DFT-LDA predicts that Bi6SeTe5 (space group P3m1, No. 156) (-3% biaxial strain in the (0001) plane, other dimensions held) (remark: doubtful: the k-points may have missed a band edge, or a crossing of bands) has a calculated electronic band gap of 0.18 eV.
GW (G0W0@PBE) gives C40 chromium disilicide a calculated electronic band gap of 0.50 eV. In experiments on CrSi2 (P6222), the band gap is 0.35 eV (C40 hexagonal, indirect).
DFT (PBE) predicts that TiSi3O8 (space group P3m1) (on the lattice of GeSi3O8) has a calculated electronic band gap of 4.58 eV.
HSE03 gives ordered Al0.75Ga0.25Te (space group I422, No. 97) (at 6 GPa) (remark: doubtful: the step to a band edge, which was taken from another method's bands, may not hold here) a calculated electronic band gap of 0.00 eV.
TPSS predicts that silicon(IV) oxide (space group P3_121, No. 152) (at 5 GPa) has a calculated electronic band gap of 6.29 eV. Experimentally, SiO2 (quartz, P3121) at ambient pressure has a band gap of 9.0 eV (approximate).
HSE06@PBE predicts that HfO5W (space group I4mm, No. 107) has a calculated electronic band gap of 3.30 eV.
HSE06@PBE gives GeO6Si2 (space group C2, No. 5) (-1.6% biaxial strain in the (010) plane) a calculated electronic band gap of 6.54 eV.
DFT (PBEsol) predicts that Ni3PtSi4 (space group Pm, No. 6) (+2.4% uniaxial strain along [001], other dimensions held) has a calculated electronic band gap of 0.00 eV.
PBEsol0 predicts that ordered SnZnS1.5Se0.5 (space group P3m1, No. 156) has a calculated electronic band gap of 1.81 eV.
PW91 gives CaF2-type cobalt disilicide (+2% biaxial strain in the (001) plane, other dimensions held) a calculated electronic band gap of 0.00 eV.
HSEsol gives LiCrAsBr (space group P3m1) a calculated electronic band gap of 1.06 eV.
WC predicts that ordered PbTe0.5S0.5 (space group R-3m, No. 166) has a calculated electronic band gap of 0.38 eV.
DFT (r2SCAN) predicts that CNTaV (space group P31m, No. 157) (+1.5% uniaxial strain along [11-20], other dimensions held) has a calculated electronic band gap of 0.00 eV.
WC predicts that AlGa2In3Sb6 (space group P3m1, No. 156) has a calculated electronic band gap of 0.00 eV.
DFT (PBEsol) gives ordered Sn0.625Si0.375 (space group P3m1, No. 156) (-1.5% biaxial strain in the (0001) plane) a calculated electronic band gap of 0.00 eV.
rev-vdW-DF2 gives β-gallium monosulfide (on the lattice of GaSe) a calculated electronic band gap of 0.75 eV. Experimentally, unstrained GaS (P63/mmc) has a band gap of 2.5 eV.
AM05 gives LaLuO3 (space group P3m1) (-1.6% biaxial strain in the (0001) plane) a calculated electronic band gap of 4.07 eV. As measured, unstrained LaLuO3 (perovskite, Pnma) has an optical gap of 5.6 eV.
DFT-LDA gives ZrWSiN (space group R3m) (at 15 GPa) a calculated electronic band gap of 0.00 eV.
WC gives Al4HgMn2Ni (space group Pmmm, No. 47) a calculated electronic band gap of 0.00 eV.
HSE06@PBE gives ordered Sn0.5Ge0.5O2 (space group P2_1/c, No. 14) (+0.5% biaxial strain in the (001) plane) a calculated electronic band gap of 2.39 eV.
GW (G0W0@PBEsol) predicts that In3GaSe4 (space group P3m1) has a calculated electronic band gap of 0.87 eV.
HSE06@PBE predicts that Ga3AlO6 (space group R3) (+1.6% biaxial strain in the (0001) plane) has a calculated electronic band gap of 4.86 eV. As measured, Al0.5Ga1.5O3 (alloy, monoclinic beta, C2/m) has a band gap of 5.15 eV (film, XPS energy loss onset).
GW (G0W0@PBEsol) predicts that O5TaV (space group Pm, No. 6) (at 12 GPa) has a calculated electronic band gap of 2.69 eV.
DFT (PBE) predicts that Pd2ScSn2Ta (space group R3m, No. 160) has a calculated electronic band gap of 0.46 eV.